Q: What does optB88-vdW give for orthorhombic ordered MoS0.5Te1.5 (Imm2) (+1% biaxial strain in the (010) plane, other dimensions held)?
A: The calculated direct gap Eg,dir is 0.290 eV.

Q: What does PBEsol give for rhombohedral ZrGe2N4 (R3m) (-1.5% uniaxial strain along [0001])?
A: The me* is 0.17 m₀.

Task: estimate the PBE result for YScAlN3 (C2/m) (+2.4% uniaxial strain along [001]).
Answer: volume 11.8 Å^3/atom

Task: estimate the PBEsol result for rhombohedral FeBiO3 (R3c) (+1% biaxial strain in the (0001) plane).
Answer: maximum atom-resolved spin moment 3.643 μ_B
When unstrained FeBiO3 (perovskite, R3c) is measured, the ordered moment is 3.7 μB (for Fe, neutron diffraction).

Task: estimate the optB88-vdW result for a two-dimensional (2D) nanosheet of WS2.
Answer: VBM depth below vacuum 5.98 eV

Task: estimate the PET-OMat-S (machine-learned potential) result for hexagonal Sn2V (P6_422) (+3.6% uniaxial strain along [0001]).
Answer: volume 20.1 Å^3/atom
Measurements on unstrained Sn2V (Fddd) find a volume of 20.24 Å³/atom (diffraction).

Task: estimate the MACE-MPA-0 (machine-learned potential) result for hexagonal MnSe (P6_3/mmc) (+1.5% biaxial strain in the (10-10) plane, other dimensions held).
Answer: energy relative to the unstrained structure 3.648 meV/atom and average in-plane normal stress (+ tensile, − compressive) 1.901 GPa

Task: estimate the SevenNet-0 (machine-learned potential) result for Pt (Fm-3m).
Answer: volume 15.8 Å^3/atom
Experimentally, it has a volume of 15.09 Å³/atom (diffraction).

Task: estimate the SevenNet-0 (machine-learned potential) result for cubic SnCuAu2 (F-43m) (at 1.5 GPa).
Answer: volume 18.0 Å^3/atom

Task: estimate the PBEsol result for tetragonal Mo2Ti (I4/mmm).
Answer: E_form -0.16 eV/atom

Task: estimate the revPBE result for GeCoSi (F-43m).
Answer: density of states within about 0.2 eV of the Fermi energy 0.426 states/eV per atom and mean carrier speed at the Fermi energy 6.476 10⁵ m/s

Q: What does PBEsol give for tetragonal SnCr2BaO6 (P4/mmm)?
A: The density of states within about 0.2 eV of the Fermi energy is 0.504 states/eV per atom, the spin polarisation in the vicinity of the Fermi level is 96.49 % and the maximum atom-resolved spin moment is 1.954 μ_B.

Task: estimate the HSE06 result for Sn2GeSeTe2 (P-3m1).
Answer: calculated direct gap Eg,dir 0.267 eV

Q: What does MS2 give for tetragonal InSrSi2 (P4/mmm) (at 0.5 GPa)?
A: The calculated bandgap is 0.00 eV.

Q: What does PBE give for tetragonal TiCuRbN2 (P-4m2)?
A: The me* is 0.43 m₀.

Task: estimate the r²SCAN result for GdYbAl2O6 (P-3m1) (remark: 4f moments left out).
Answer: magnetic moment per atom 0.70 μB/atom

Q: What does MACE-MPA-0 (machine-learned potential) give for trigonal ordered Ta0.5Nb0.5P (P3m1)?
A: The lowest zone-center optical phonon frequency (negative if imaginary) is 40.66 cm^-1.

Q: What does LDA give for CaF2-type NiSi2 (-1% uniaxial strain along [110])?
A: The density of states within about 0.2 eV of the Fermi energy is 0.294 states/eV per atom and the mean carrier speed at the Fermi energy is 6.689 10⁵ m/s.

Q: What does PBEsol give for cubic ordered BaZr0.5Ti0.5O3 (Fm-3m)?
A: The ΔE (vs. P4/mmm phase) is -18.15 meV/atom.

Q: What does r²SCAN give for tetragonal TlAgSe2 (I-4m2)?
A: The density of states within about 0.2 eV of the Fermi energy is 0.621 states/eV per atom and the mean carrier speed at the Fermi energy is 5.117 10⁵ m/s.

Q: What does AM05 give for orthorhombic ZnRh2Ge3 (Fmm2)?
A: The volume is 15.3 Å^3/atom.

Task: estimate the r²SCAN result for zinc-blende ZnTe.
Answer: volume 28.6 Å^3/atom
In experiments on ZnTe (F-43m), the volume is 28.22 Å³/atom (diffraction).

Task: estimate the PBE+U result for tetragonal NiCsF4 (P4/n).
Answer: E_form -2.35 eV/atom

Task: estimate the SevenNet-l3i5 (machine-learned potential) result for Sn6PbSi3 (Cm).
Answer: volume 31.6 Å^3/atom

Task: estimate the PBE result for trigonal ZnCd2S2Se (P3m1) (+3.6% uniaxial strain along [11-20]) (remark: without LO-TO splitting).
Answer: maximum zone-center phonon frequency (no LO-TO splitting) 300 cm^-1

Task: estimate the PET-MAD-S 1.6 (machine-learned potential) result for SnSiC2 (P3m1) (P3m1 order with 12% unlike pairs).
Answer: volume 13.2 Å^3/atom

Task: estimate the revPBE result for orthorhombic AlNiPtAs (Pmn2_1).
Answer: density of states within about 0.2 eV of the Fermi energy 0.319 states/eV per atom

Q: What does PBE give for W2MoO9 (Cmmm) (at 7.5 GPa) (remark: doubtful)?
A: The hole effective mass (harmonic mean over directions) is 1.868 m₀.

Task: estimate the LDA result for half-Heusler MnNiSb.
Answer: lowest zone-center optical phonon frequency (negative if imaginary) 190.6 cm^-1

Task: estimate the PBEsol result for monoclinic ordered Ge1.5Si1.5N4 (Pm) (-3% biaxial strain in the (001) plane).
Answer: energy relative to the unstrained structure 25.66 meV/atom and average in-plane normal stress (+ tensile, − compressive) -12.18 GPa

Task: estimate the PBE+rVV10L result for cubic Laves phase Ir2Y (-0.5% biaxial strain in the (001) plane).
Answer: density of states within about 0.2 eV of the Fermi energy 0.603 states/eV per atom

Q: What does revPBE give for InSn (C2/m)?
A: The density of states within about 0.2 eV of the Fermi energy is 0.470 states/eV per atom and the mean carrier speed at the Fermi energy is 13.25 10⁵ m/s.